Calculated properties

When ordered TaW0.5Mo0.5 (space group Fm-3m) is calculated with OFR2, the V/N is 16.5 Å3/atom.
When LiSrAs (space group P4/nmm) is calculated with PET-MAD-S 1.6 (machine-learned potential), the min. optical phonon freq. at Γ (imag. as negative) is 90.02 cm⁻¹.
We ran PBEsol on In4BSb5 (space group R3m) and found that its bulk modulus B_0 is 47 GPa.
In experiments on MgCO3 (R-3c), the thermal conductivity is 5.83 W/(m K) (magnesite, polycrystal, 298 K) and the thermal conductivity is 7.32 W/(m K) (polycrystal, 99% dense, 308 K, steady state). When magnesite (MgCO3) (space group R-3c) is calculated with PBEsol, the min. optical phonon freq. at Γ (imag. as negative) is 213.3 cm⁻¹, the direction-averaged lattice contribution to the thermal conductivity at 300 K is 15.83 W/(m K), the phonon thermal conductivity perpendicular to the c-axis at 300 K is 15.94 W/(m K), the lattice thermal conductivity κ_L along c at 300 K is 15.62 W/(m K) and the mean phonon thermal conductivity κ_ph at 300 K, excluding phonon-isotope scattering is 16.17 W/(m K).